First-principles data

formula  symmetry  system  method  remark  result  experiment
monoclinic Zr$_{3}$S$_{3}$SeTe$_{2}$  Cm, #8  +1.5% biaxial strain in the (001) plane  optPBE-vdW  -  computed min. direct gap 0.554 eV  -
Ti2CuB2  P4/mbm  -  TPSS  -  electronic density of states near the Fermi level (within about 0.2 eV) 0.539 states/eV per atom  -
orthorhombic SrGaAlTeSe$_{3}$  Aem2, #39  -  r²SCAN+D3(BJ)-ATM+SOC  -  computed E$_{gap}$ 1.81 eV  -
hexagonal GdNiAs  P6$_{3}$/mmc, #194  on the lattice of LaNiAs  GGA-PBEsol  without LO-TO splitting  highest Γ-point phonon frequency 229 cm⁻¹  -
orthorhombic nickel monoboride  Cmcm, #63  -  AM05  -  volume per atom 7.8 Å³/atom  volume 8.02 Å³/atom (diffraction)
monoclinic hafnium(IV) nitride  C2/m, #12  -  LDA (VWN)  -  computed min. direct gap 0.936 eV  Hf3N4 (I-43d): band gap 1.8 eV (at an unstated temperature, by x-ray absorption and emission)
orthorhombic Cd$_{3}$HgS$_{3}$Te  Pmm2, #25  -  HSE  -  computed E$_{gap}$ 0.93 eV  -
MgSc2GeN4  I-42m  -  GGA-PBEsol  -  CBM effective mass 0.40 m_e  -